Task: estimate the r²SCAN+rVV10 result for I1 In1 Pb1 Te1 (R3m, #160) (temperature: 300).
Answer: lattice thermal conductivity along the c axis at 300 K (BTE, r2SCAN) 0.83 W/m-K

Q: What does HSE06 with spin-orbit coupling where it matters, at 300 K give for S3 Tl2 (P6_3mc, #186) (carriers: both)?
A: The HSE06 electron DOS mass is 1.42 m_0 and the HSE06 hole DOS mass is 3.68 m_0.

Q: What does r2SCAN give for the (0001) surface of Y6IrO12 (R-3)?
A: The ionization energy is 5.79 eV.

Q: What does HSE06 give for Gd1 Lu3 O6 (Ibca, #73)?
A: The calculated lowest direct bandgap is 5.15 eV and the calculated fundamental gap including spin–orbit effects is 5.03 eV.

Q: What does r2SCAN give for bixbyite Ga2O3?
A: The volume per atom is 9.9 Å³/atom.
Experimentally, Ga2O3 (C2/m) has a volume of 10.44 Å³/atom (273 K, diffraction).

Task: estimate the r²SCAN+rVV10 result for LuPt2CdBi2 (I-42d).
Answer: calculated VBM–CBM gap 0.00 eV

Q: What does r²SCAN+rVV10 give for Ag4 As1 Ir1 Pt3 (Amm2, #38)?
A: The volume per atom is 16.2 Å³/atom.

Q: What does r²SCAN+rVV10 give for B1 Bi1 (P6_3mc, #186)?
A: The heat of formation is 0.77 eV/atom.

Task: estimate the r2SCAN result for B2 Hf1 Ir2 (Cc, #9).
Answer: net magnetization 0.00 μB per atom

Q: What does r2SCAN give for Al3 Ga1 Se6 (P3, #143)?
A: The compression modulus is 17 GPa.

Task: estimate the r2SCAN result for F1 O4 Ti3 (Immm, #71).
Answer: volume per atom 10.7 Å³/atom

Task: estimate the r2SCAN result for O4 Ru1 V1 (P2_1/c, #14).
Answer: shear elastic modulus 100 GPa and Young modulus 260 GPa

Q: What does phonons at Γ and the response to a field (r²SCAN+rVV10) give for Ag1 In2 Na1 Se4 (R-3m, #166) (temperature: 600, bands: hse06, carriers: holes, doping: 19)?
A: The ε_s (AMSET input) is 20.7 and the effective polar optical phonon energy is 24 meV.

Task: estimate the r²SCANh result for O3 Ta1 Tl1 (Pm-3m, #221).
Answer: calculated lowest direct bandgap 1.49 eV, calculated fundamental gap including spin–orbit effects 1.34 eV, mass density 10.95 g/cm^3 and decomposition energy (negative if stable) 105 meV/atom

Task: estimate the r²SCAN+rVV10 result for S2 Si1 (P-4m2, #115).
Answer: heat of formation -0.69 eV/atom
Experimentally, S2 Si1 (Ibam) has a formation enthalpy of -250.6 kJ/mol, or -0.8658 eV/atom (298 K).

Q: What does r²SCAN+rVV10 give for CaSn4Te5 (I4/mmm)?
A: The κ_L along the highest-κ direction at 300 K (r2SCAN, BTE) is 1.84 W/m-K.

Task: estimate the HSE06 result for Cd1 Ge2 O6 Zn1 (R3, #146).
Answer: calculated lowest direct bandgap 3.21 eV, mass density 7.01 g/cm^3 and decomposition energy (negative if stable) 138 meV/atom

Task: estimate the an independent-particle absorption spectrum (r²SCAN+rVV10, shifted to HSE06's gap) result for Ga3 Na1 Se5 (P2_1/c, #14).
Answer: IPA birefringence Δn(0) in the static limit 0.094, polarization anisotropy of the absorption onset 0.33 eV, static refractive index in the independent-particle approximation 2.33, high-frequency dielectric constant ε_∞ in the independent-particle approximation 5.43 and calculated absorption onset relative to the band gap 0.56 eV

Q: What does r²SCAN0 give for Hf1 K2 O3 (Cmc2_1, #36)?
A: The calculated VBM–CBM gap is 5.68 eV.

Q: What does r²SCAN+rVV10 give for F20 Pb7 Sb2 (P-1, #2)?
A: The frequency of the lowest-lying optic mode at the zone centre is 19 cm⁻¹ and the max. Gamma-point phonon frequency (incl. LO/TO splitting) is 559 cm⁻¹.

Task: estimate the r2SCAN result for Co1 Cr1 Ga2 (P2_1/c, #14).
Answer: heat of formation -0.07 eV/atom

Task: estimate the r2SCAN result for ZnSc8Ti9N18 (P4/mmm).
Answer: compression modulus 250 GPa

Q: What does r²SCAN+rVV10 give for P2 Sn1 Zn1 (Pmc2_1, #26)?
A: The mass density is 4.57 g/cm^3, the decomposition energy (negative if stable) is 10 meV/atom and the E_coh per atom is 3.32 eV/atom.
Experimentally, P2 Sn1 Zn1 (chalcopyrite, I-42d) has a density of 4.53 g/cm³ (from lattice constants).

Q: What does r²SCAN+rVV10 give for Ba1 Cl6 Zr1 (R-3, #148)?
A: The mass density is 3.09 g/cm^3, the decomposition energy (negative if stable) is 41 meV/atom and the E_coh per atom is 4.47 eV/atom.
Measurements on Ba1 Cl6 Zr1 (phase not stated) find a density of 3.15 g/cm³ (298 K).

Task: estimate the r²SCAN+U result for FeS2O6 (P-1).
Answer: shear elastic modulus 19 GPa and Young modulus 49 GPa

Task: estimate the r²SCAN, without spin-orbit coupling, over all directions result for As3 Ga2 I5 Zn4 (Pmm2, #25).
Answer: CBM effective mass 0.16 m_0

Q: What does r2SCAN give for Br2 F2 Rb2 Sn1 (Pnma, #62)?
A: The ε_elec from r2SCAN is 2.94.

Task: estimate the HSE06+D3 result for LiScP2S6 (P-31c).
Answer: net magnetization 0.00 μB per atom

Task: estimate the Boltzmann equation in PET-MAD, on a structure that the potential relaxed and DFT didn't result for Cu2 Mo1 O4 (Pbcn, #60) (temperature: 300).
Answer: relative coherence contribution to the lattice thermal conductivity at 300 K (BTE, machine-learned potential) 13.34 %, proportion of heat-carrying phonon scattering due to 4-phonon interactions at 300 K (Peierls-Boltzmann equation, machine-learning force field) 18.8 %, phonon mean free path at 50% cumulative lattice thermal conductivity at 300 K (BTE, machine-learning potential) 13.8 nm, MLIP lattice thermal conductivity in the a direction at 300 K from the phonon BTE 4.11 W/m-K, MLIP-BTE κ_l ∥ b at 300 K 1.41 W/m-K and phonon thermal conductivity along the c axis at 300 K from the BTE with an ML potential 2.73 W/m-K

Task: estimate the PBEsol result for Cu2 Fe6 Ho3 Sn4 (P6_3mc, #186).
Answer: volume per atom 16.9 Å³/atom

Task: estimate the r2SCAN result for Ga4 In1 Mg2 (Imm2, #44).
Answer: compression modulus 57 GPa

Task: estimate the r2SCAN result for Cu6 Mg1 Zn5 (P-3m1, #164).
Answer: net magnetization 0.00 μB per atom